Calculated properties

intermetallic Sc3TiGa4 in No. 51 by DFT-r2SCAN => Sc-3d N(EF) per eV per Sc atom 0.61, Ti-3d N(EF) per eV per Ti atom 0.50, Ga-4s N(EF) per eV per Ga atom 0.031, Ga-4p N(EF) per eV per Ga atom 0.12
CuPt-ordered InSb0.5As0.5 by DFT-HSE06 => calculated band gap with SOC 0.00 eV; vs measured: InSb0.5As0.5 (alloy, zinc blende, F-43m): band gap = 0.11 eV (film, 5 K, magneto-infrared transmission)